Computed values

compound, symmetry, system, theory, remark, theoretical energy gap [eV], experiment
calcium silver germanide (CaAg₂Ge₂), I4/mmm, -, revTPSS, -, 0.00, -
LiNbSeO₆, R3, at the lattice parameters of LiNbTeO₆, DFT (LDA), -, 1.15, -
cadmium mercury telluride (Cd₂Hg₃Te₅), R3m, -3% (0001) biaxial strain, HISS, -, 0.76, -
AgSi2P3, Imm2, -, SCAN, -, 0.00, -
Cu2ZnSiS2Se2, Fmm2, -, hybrid DFT (HSE06), -, 1.97, -
Ti₄Ta₄SiGe₃, Amm2, +1.2% (100) biaxial strain, optB88-vdW, -, 0.00, -
Ca₂SeS, R-3m, -, hybrid DFT (HSE06), -, 3.11, -
intermetallic MoCu₅, Cmmm, -, AM05, -, 0.00, -
ZnTeO4, P2/c, -, TASK, -, 2.24, -
rhodium silver antimonide (Rh₃Ag₂Sb), P-3m1, "+2.4% equibiaxial strain in (0001), other strain components zero", hybrid DFT (HSE06), -, 0.00, -
Rb2LiScF6, Fm-3m, on the lattice of Rb2LiGaF6, hybrid DFT (HSE06), -, 9.44, -
rubidium silver oxide (RbAgO₂), Pmmm, -, r2SCAN0, -, 3.36, -
intermetallic BaCaZnBi₂, Cmc2₁, +1% (001) biaxial strain, hybrid DFT (HSE06), -, 0.40, -
silver titanium indium oxide (Ag₂TiInO₄), C2/m, at the lattice parameters of Ag₂CrInO₄, hybrid DFT (HSE06), doubtful, 0.55, -
cesium indium sulfide (CsInS₂), C2/c, at the lattice parameters of CsGaS₂, evGW@r2SCAN, -, 4.76, -
In₂PAs, P3m1, +2.4% (0001) biaxial strain, hybrid DFT (HSE06), -, 0.48, -
cesium ytterbium chloride (Cs₂YbCl₄), I4/mmm, -, M06-HF, 4f levels left out, 10.68, -
strontium calcium fluoride (Sr₂CaF₆), Immm, -, r2SCAN50, -, 12.81, -
manganese zinc carbide (Mn₃ZnC), Pm-3m, -1.2% (110) biaxial strain, BLYP, -, 0.00, -
HfSnGe₂O₈, Cmm2, -, r2SCAN+rVV10, -, 2.56, -
magnesium indium hafnium oxide (MgIn₂HfO₆), R3, -3% [11-20] uniaxial strain, EV93, -, 3.15, -
Mo₂CSi, Imm2, -, r2SCAN+rVV10+SOC, -, 0.00, -
lithium copper vanadium selenide (LiCu₂VSe₄), P-42m, -, DD-r2SCANH, -, 2.07, -
Ag2Zn2AlGaS6, P1, -, r2SCAN+D4, -, 1.57, -
MgGe₄O₉, C2, -, hybrid DFT (HSE06), -, 4.70, -
Ag₂Ga₂STe₃, P3m1, at the lattice parameters of In₂Ga₂STe₃, HSEsol, -, 0.00, -
scandium vanadium oxide (ScVO₄), C2/m, -, GW (G₀W₀@HSE06), -, 4.57, "ScVO4 (I41/amd): optical gap = 3.49 eV (77 K, lowest band of the luminescence excitation spectrum)"
intermetallic HfTi₄Mn, P-1, -, SCAN+rVV10, -, 0.00, -
tantalum zirconium titanium nitride (Ta₂ZrTiN₄), Cmmm, -, DFT-PBEsol, -, 0.00, -
Ga₄P₃As, Amm2, -, hybrid DFT (HSE06), -, 2.06, "GaP0.75As0.25 (alloy, F-43m): band gap = 2.12 eV (300 K, indirect, single-crystal epitaxial film, optical measurement)"
intermetallic RuPt₂Zn, P4/mmm, -, HSE12s, -, 0.00, -
magnesium hafnium nitride (MgHfN₂), R-3m, -, DFT-PBEsol, -, 1.08, -